CSbTi2 (No. 194) by hybrid DFT (HSE06) => calculated E_gap 0.00 eV
Al3CoCu2LiScTa (No. 6), (001) biaxial strain, ε∥ = +1.6%, ε⊥ = 0 by hybrid DFT (HSE06) => calculated E_gap 0.00 eV
C9H4Cl3IO (No. 2), pressure: 3 GPa by r2SCAN+D3(BJ)-ATM => calculated E_gap 3.38 eV
IrLa4S2Se (No. 10), +2.4% strain applied along the [001] axis by DFT (r2SCAN) => longest center-to-vertex distance in the La coordination polyhedron 3.134 Å, strain averaged over the two transverse directions -0.665 %
AgCMnSc2 (No. 123), sheared by +2.25% between the [001] and [110] axes by BLYP => net magnetic moment μ 0.00 μB per atom
LaSc2Si4 (No. 71) by DFT (PBEsol) => electronic DOS in a window of about ±0.2 eV centered on the Fermi energy 0.436 states/eV per atom
BiOF (R-3m), on the lattice of HoOF by DFT (r2SCAN) => arithmetic mean of the Voigt and Reuss shear moduli 41.07 GPa, isotropic Young's modulus in the Voigt–Reuss–Hill (VRH) scheme 116.4 GPa, C11 291.1 GPa, C12 203.2 GPa, C13 201.4 GPa
Ni2NpSi2 (No. 139), (110) in-plane biaxial strain of +1.5% by DFT (PBEsol) (remark: doubtful) => strain energy per atom 4.925 meV per atom, mean in-plane normal stress in the tension-positive convention 3.565 GPa
RbTiBr3 (P63/mmc) by DFT (PBEsol) => cell length a 7.562 Å, c-axis length 5.776 Å, calculated density 4.331 g cm⁻³, mean nearest-neighbour distance 2.826 Å, min. Rb–1NN distance 3.611 Å, longest center-to-vertex distance in the Rb coordination polyhedron 3.781 Å; vs measured: a = 7.527, c = 6.316 Å (experimental cell quoted from ICSD 154257)
AcBa2Cl2LaO4 (No. 38) by MACE-MPA-0 (machine-learned potential) => average volume per atom 24.4 Å³ per atom
Cd3MgSe5TeZn2 (No. 8), sheared by +0.75% between the [100] and [010] axes by hybrid DFT (HSE06) => calculated E_gap 1.86 eV
CoIr2PdSi2 (No. 156) by PET-OMat-S (machine-learned potential) (remark: without LO-TO splitting) => highest Γ-point phonon frequency 357 cm-1
As2Ba3OZn (No. 123), pressure: 2 GPa by DFT (PBEsol) => average volume per atom 30.5 Å³ per atom
ordered SrCd0.5Zn0.5OTe (No. 156) by HSEsol => compression modulus 52 GPa
ordered Sr0.5Ca1.5ZrS2Te2 (No. 38) by DFT (PBEsol) => electronic DOS in a window of about ±0.4 eV centered on the Fermi energy 0.321 states/eV per atom
C18H12N4 (No. 2), pressure: 1.5 GPa by MVS (remark: doubtful) => reciprocal of the direction-averaged inverse hole effective mass 0.670 mₑ